DFT results

Ca2Mg4PBi3 in Cm; PET-MAD-S 1.6+D3(BJ) (machine-learned potential); minimum optical phonon frequency ω_min at the Γ point (imaginary modes negative): 47.08 cm-1
Ti2SnSiO8 in Pmmm, at a pressure of 8 GPa; vdW-DF-C09; effective mass of electrons: 0.82 m_e
aluminium antimonide (AlSb) in P4/mmm; DFT-PBEsol; minimum optical phonon frequency ω_min at the Γ point (imaginary modes negative): 122.5 cm-1
La2NiMnS6 in Fm-3m, at 2.5 GPa; DFT-PBE; magnetic moment per atom: 0.3 μB/atom
Al3AsSb2 in P3m1, (11-20) plane strained biaxially by -3%; DFT-PBE; E_strain: 18.41 meV per atom; half-trace of the in-plane stress tensor (compression negative): -3.546 GPa
D03 Fe3Ga in Fm-3m; DFT-PBE; volume per atom: 12 Å³/atom [experimental value: Fe3Ga (Pm-3m): volume 12.45 Å³/atom (diffraction)]
Zr2Mo3C3Sn2 in P3m1, using the Ge2Mo3C3Sn2 cell parameters; WC; density of electronic states g(E) within roughly 0.2 eV on either side of the Fermi level: 0.666 states/eV per atom
B2NAs in Cmm2; DFT (LDA) (remark: doubtful: it includes the strain energy of another functional's geometry); ΔHf: 0.0 eV atom⁻¹
high cristobalite (silicon(IV) oxide), +2.4% uniaxial deformation along [001]; PET-OMAD-S (machine-learned potential); volume per atom: 17 Å³/atom [experimental value: unstrained SiO2 (Fd-3m): volume 15.04 Å³/atom (diffraction)]
Li2TaNbO6 in R3, at a pressure of 6 GPa; DFT-PBEsol; minimum optical phonon frequency ω_min at the Γ point (imaginary modes negative): 154.5 cm-1; direction-averaged optical dielectric constant: 5.439; direction-averaged n(0): 2.332; Δn (ne − no): 0.011
titanium monosilicide (TiSi) in Cmmm, +3.38% [010]/[001] shear strain; DFT-PBEsol; calculated VBM–CBM gap: 0.0 eV [experimental value: unstrained TiSi (Pnma): band gap 0 eV (metallic, no gap)]
HfNbCN in R3m, +3% uniaxial deformation along [1-100]; CHGNet 0.3.0 (machine-learned potential); E_strain: 5.402 meV per atom; uniaxial stress σ (positive in tension): 5.106 GPa
SnO2 in P42/nmc, on the lattice of ZrO2; DFT-PBE (remark: without LO-TO splitting); ω_max(Γ): 673 cm-1 [experimental value: unstrained SnO2 (rutile, P42/mnm): highest zone-centre phonon 779.2 cm⁻¹ (powder, Raman)]
MgCu2SnTe4 in I-4, -1.5% uniaxial deformation along [001]; SCAN; volume per atom: 29 Å³/atom
W2MoS3Se3, sheet; DFT-PBEsol (remark: doubtful); ionisation energy: 5.3 eV
Co2RuSi in Fm-3m, using the Co2MnSi cell parameters; PET-OMat-S (machine-learned potential) (remark: without LO-TO splitting); ω_max(Γ): 296 cm-1
sphalerite zinc telluride, (111) plane strained biaxially by -1%; DFT-PBE (remark: without LO-TO splitting); ω_max(Γ): 173 cm-1 [experimental value: unstrained ZnTe (zinc blende, F-43m): highest zone-centre phonon 177 cm⁻¹ (single crystal, 300 K, off-resonance Raman)]
2H-SiGe, -3.6% uniaxial deformation along [0001]; DFT-PBE; volume per atom: 22 Å³/atom
indium(II) telluride (InTe) in C2/m; PET-OMat-S+D3(BJ) (machine-learned potential); volume per atom: 30 Å³/atom [experimental value: InTe (Fm-3m): volume 29.22 Å³/atom (diffraction)]
Li2ClI in R-3m, (10-10) plane strained biaxially by -2.4%; PET-MAD-S 1.6 (machine-learned potential); E_strain: 3.798 meV per atom; half-trace of the in-plane stress tensor (compression negative): -1.155 GPa
Cs2CuGaI6 in Fm-3m; DFT-PBE; minimum optical phonon frequency ω_min at the Γ point (imaginary modes negative): -52.60 cm-1
TiReSi in P-62m, +3% [0001] uniaxial strain, lateral dimensions fixed; DFT (LDA); density of electronic states g(E) within roughly 0.2 eV on either side of the Fermi level: 0.274 states/eV per atom
NiMn in P4/mmm; r2SCAN+rVV10; magnetic moment per atom: 0.0 μB/atom
PbSiGe2 in P-4m2; AM05; volume per atom: 26 Å³/atom
Sb2RuAlO6 in C2/m, at a pressure of 3 GPa; DFT-PBEsol; volume per atom: 11 Å³/atom
Ni3Te2 in P21/m; rSCAN; density of electronic states g(E) within roughly 0.2 eV on either side of the Fermi level: 0.759 states/eV per atom
Ti2CN in R-3m, +0.75% biaxial strain in the (0001) plane; DFT (LDA); lattice constant a: 3.003 Å; c-axis length: 14.57 Å; crystal density: 5.332 g/cm^3; mean nearest-neighbour (NN) spacing: 2.115 Å; shortest bond length from N to its first coordination sphere: 2.119 Å; maximum distance from N to its first-shell neighbors: 2.119 Å
orthorhombic perovskite barium metatitanate; DFT-PBE; calculated VBM–CBM gap: 2.3 eV [experimental value: BaTiO3 (tetragonal, P4mm): band gap 3.2 eV]
MgLa6Al in P4/mmm, +3% uniaxial deformation along [001]; DFT-PBEsol; density of electronic states g(E) within roughly 0.2 eV on either side of the Fermi level: 1.323 states/eV per atom; E_strain: 3.606 meV per atom; uniaxial stress σ (positive in tension): 1.254 GPa
Al2BN3, sheet, biaxially strained in plane by +1%; DFT-PBEsol; minimum optical phonon frequency ω_min at the Γ point (imaginary modes negative): 206.5 cm-1
AlN in F-43m; DFT-PBE; volume per atom: 11 Å³/atom [experimental value: AlN (P63mc): volume 10.43 Å³/atom (diffraction)]
delta-titanium(II) hydride; WC; density of electronic states g(E) within roughly 0.2 eV on either side of the Fermi level: 0.583 states/eV per atom; mean magnitude of the group velocity on the Fermi surface: 1.901 10⁵ m/s